Computed values

Within HSE, Sr2Au (I4/mmm) is found to have a lowest optical phonon frequency at Γ (imaginary shown as negative) of 61.54 1/cm.
rhombohedral Ga2 Mg2 O5 (R3m, rhombohedral) was studied in HSE, where its electron band mass equals 0.29 m0.
Sc2SbS (R-3m) was studied in PET-OMat-S (machine-learned potential), where its volume equals 21 A^3/atom.
tetragonal Ag1 Mg1 Sn2 Sr1 (I-4m2, tetragonal) ([001] axis strained by +3%, remaining dimensions unchanged) was studied in GGA-PBEsol, where its lowest optical phonon frequency at Γ (imaginary shown as negative) equals 43.00 1/cm.
Within GGA-PBEsol, cubic F6 He2 Sr1 Ti1 (Fm-3m, cubic) is found to have a bulk elastic modulus of 54 GPa.
MgCu3In2 (P-3m1) was studied in r2SCAN+SOC, where its mean density of states in a window of roughly ±0.2 eV centred on E$_{F}$ equals 0.261 states/eV per atom.
trigonal Ir1 Mo1 O6 Ru1 (P3m1, trigonal) was studied in GGA-PBEsol (remark: without LO-TO splitting), where its highest optical phonon frequency at Γ equals 601 1/cm.
Within PET-MAD-S 1.6 (machine-learned potential), trigonal Ag1 F6 Hf1 K1 (P312, trigonal) is found to have a volume of 18 A^3/atom.
Within r²SCAN, rhombohedral Mo3 Pd1 Se8 (R-3, rhombohedral) is found to have a magnetic moment per atom of 0.3 Bohr magnetons per atom.
Within PET-MAD-S 1.6 (machine-learned potential), orthorhombic ordered YTe$_{1.25}$Se$_{0.75}$ (Fmm2, orthorhombic) is found to have a G$_{Hill}$ of 22.67 GPa, a VRH-averaged elastic modulus E of 60.78 GPa, a Γ-point frequency of the computational cell's topmost phonon branch of 171.7 1/cm, a Poisson's ratio ν$_{H}$ in the Hill approximation of 0.340, an isotropic aggregate V$_{P}$ of 3.837 km s⁻¹ and a S-wave velocity of the polycrystalline material of 1.887 km s⁻¹.
Within GGA-PBEsol, monoclinic S8 Sn1 Ti1 V2 (P2/m, monoclinic) is found to have a magnetic moment per atom of 0.2 Bohr magnetons per atom.
Within r2SCAN+SOC, tetragonal Al4 Cu2 Mo1 Nb1 (P-4m2, tetragonal) is found to have a volume of 15 A^3/atom.
Within SOGGA, hexagonal Al1 Ti2 (P-62m, hexagonal) is found to have a lowest optical phonon frequency at Γ (imaginary shown as negative) of 182.1 1/cm.
rhombohedral At2 Cd1 (R-3m, rhombohedral) (under 0.5 GPa) was studied in HSE06+D3, where its calculated bandgap equals 2.2 eV.
Within SevenNet-l3i5 (machine-learned potential), tetragonal ordered In$_{0.5}$Al$_{0.5}$Sb (P-4m2, tetragonal) is found to have a volume of 33 A^3/atom.
trigonal C1 Ga1 Nb1 Zr1 (P-3m1, trigonal) was studied in r²SCAN, where its calculated density equals 7.038 g/cm³, its mean distance to the closest neighbouring atom equals 2.395 Å, its unit-cell parameter a equals 3.237 Å, its c lattice constant equals 13.83 Å and its average Ga-site bond length (6 nearest neighbors) equals 2.904 Å.
monoclinic Cu2 Mn1 Se1 Sn1 Te3 (Cm, monoclinic) was studied in HSEsol, where its magnetic moment per atom equals 0.6 Bohr magnetons per atom.
tetragonal Ga8 N1 P7 (P-4m2, tetragonal) was studied in GGA-PBEsol (remark: without LO-TO splitting), where its highest optical phonon frequency at Γ equals 498 1/cm.
Within AM05, rhombohedral N1 Se1 Ti1 Zr1 (R3m, rhombohedral) is found to have a volume of 14 A^3/atom.
Within GGA-PBEsol, tetragonal Ba1 Ca2 O4 Sr1 (P4/mmm, tetragonal) is found to have an enthalpy of formation of -2.7 eV/atom.
Experimentally, unstrained NbIr (P4/mmm) has a volume of 15.67 Å³/atom (diffraction). CuAu-type NbIr ((110) plane strained biaxially by -0.8%) was studied in PET-OMAD-S (machine-learned potential), where its volume equals 15 A^3/atom.
Within HSE, trigonal Hg2 Mn2 Se1 Te3 (P3m1, trigonal) (remark: not the ground state) is found to have a maximum atom-resolved spin moment of 4.688 Bohr magnetons.
Within r²SCAN, tetragonal Al2 Ga1 Ti1 (I4/mmm, tetragonal) (in the unit cell of ZrGaAl$_{2}$) is found to have a ρ$_{ab}$ (phonon-limited, 300 K) of 12.96 μΩ cm, a phonon contribution to the c-axis resistivity at 300 K of 16.14 μΩ cm, a λ$_{e}$-ph of 0.232 and an electron MFP at 300 K of 11.47 nm.
tetragonal Cs1 Mg1 Rb1 Se2 (I-4m2, tetragonal) was studied in r²SCAN, where its enthalpy of formation equals -1.0 eV/atom.
Within GGA-PBEsol, orthorhombic ordered Rb$_{0.6}$Li$_{0.4}$I (Immm, orthorhombic) (remark: without LO-TO splitting) is found to have a highest optical phonon frequency at Γ of 306 1/cm.
hexagonal Ag1 Al1 Zr1 (P-6m2, hexagonal) (uniaxial [0001] strain of +1.5%) was studied in GGA-PBEsol, where its calculated bandgap equals 0.0 eV.
Within PBEsol+D3(BJ), rhombohedral Cd5 Mg2 Te7 (R3m, rhombohedral) (remark: doubtful: it includes the strain energy of another functional's geometry) is found to have an enthalpy of formation of -0.4 eV/atom.
Within WC, TiVW6 (P4/mmm) (remark: doubtful: the average over energy may be far from the value at the Fermi level itself, and can even change the other way) is found to have a mean density of states in a window of roughly ±0.2 eV centred on E$_{F}$ of 0.561 states/eV per atom.
tetragonal SiS2 (I-42d) (-1.6% biaxial strain in the (001) plane) was studied in GGA-PBEsol, where its lowest optical phonon frequency at Γ (imaginary shown as negative) equals 118.1 1/cm, its mean κ$_{lat}$ (T = 300 K) equals 10.76 W/m-K, its 300 K lattice thermal conductivity (LTC) transverse to the c axis equals 9.466 W/m-K, its c-axis lattice thermal conductivity at 300 K equals 13.33 W/m-K and its average lattice thermal conductivity of the isotopically pure crystal at 300 K equals 10.93 W/m-K.
triclinic Ge1 Hf1 O7 Si1 Sn1 (P1, triclinic) (uniaxial [001] strain of -3.6%) was studied in GGA-PBEsol, where its elastic strain energy equals 4.931 meV atom⁻¹ and its applied uniaxial stress (σ > 0 for tension) equals -3.259 GPa.
Mg2Zn3CdSe4Te2 (P1) was studied in MS-B86bl (remark: doubtful: it includes the strain energy of another functional's geometry), where its enthalpy of formation equals -0.7 eV/atom.
tetragonal Au1 Cs2 I1 (P4/mmm, tetragonal) was studied in r²SCAN (remark: without LO-TO splitting), where its highest optical phonon frequency at Γ equals 71 1/cm.